{"compound": "BaPPtSi2", "space_group": "No. 107", "method": "PBEsol", "shear elastic modulus [GPa]": 63, "Young's modulus [GPa]": 156}
{"compound": "CoGeO3", "space_group": "No. 15", "method": "r2SCAN+U", "shear elastic modulus [GPa]": 59, "Young's modulus [GPa]": 156}
{"compound": "CoFe4Ga2", "space_group": "No. 166", "method": "r2SCAN", "shear elastic modulus [GPa]": 65, "Young's modulus [GPa]": 170}
{"compound": "PbMnSBr2", "space_group": "Pnma", "method": "r2SCAN+U+rVV10", "shear elastic modulus [GPa]": 17, "Young's modulus [GPa]": 46}
{"compound": "Ba2O6TaTi", "space_group": "No. 225", "method": "PBEsol", "shear elastic modulus [GPa]": 108, "Young's modulus [GPa]": 270}
{"compound": "Zr2Al4C5", "space_group": "R-3m", "method": "r2SCAN+D4", "shear elastic modulus [GPa]": 139, "Young's modulus [GPa]": 338}
{"compound": "Cu2CdO4", "space_group": "I41/a", "method": "r2SCAN", "shear elastic modulus [GPa]": 56, "Young's modulus [GPa]": 150}
{"compound": "R-Nb2O5", "space_group": "C2/m", "method": "r2SCAN", "shear elastic modulus [GPa]": 55, "Young's modulus [GPa]": 149, "measured": "Nb2O5 (P2/m): shear modulus = 58.5 GPa (polycrystal, 295 K, sonic resonance); Nb2O5 (phase not stated): Young's modulus = 180 GPa (298 K)"}
{"compound": "Co4FeGa2Sc", "space_group": "No. 141", "method": "PBEsol", "shear elastic modulus [GPa]": 74, "Young's modulus [GPa]": 196}
{"compound": "AuBa2Pd2", "space_group": "No. 64", "method": "r2SCAN", "shear elastic modulus [GPa]": 16, "Young's modulus [GPa]": 44}
{"compound": "S2SeZr", "space_group": "No. 11", "method": "r2SCAN+rVV10", "shear elastic modulus [GPa]": 24, "Young's modulus [GPa]": 60}
{"compound": "N3Sc2Ta", "space_group": "No. 12", "method": "r2SCAN", "shear elastic modulus [GPa]": 181, "Young's modulus [GPa]": 440}
{"compound": "Ta2V4O9", "space_group": "P-1", "method": "r2SCAN+U", "shear elastic modulus [GPa]": 77, "Young's modulus [GPa]": 201}
{"compound": "B3O13SbTi3", "space_group": "No. 146", "method": "r2SCAN", "shear elastic modulus [GPa]": 73.3, "Young's modulus [GPa]": 189}
{"compound": "NaGeSi5", "space_group": "Pnma", "method": "r2SCAN", "shear elastic modulus [GPa]": 37, "Young's modulus [GPa]": 97}
{"compound": "AlAs4GeIn3Si", "space_group": "No. 8", "method": "r2SCAN+rVV10", "shear elastic modulus [GPa]": 36, "Young's modulus [GPa]": 92}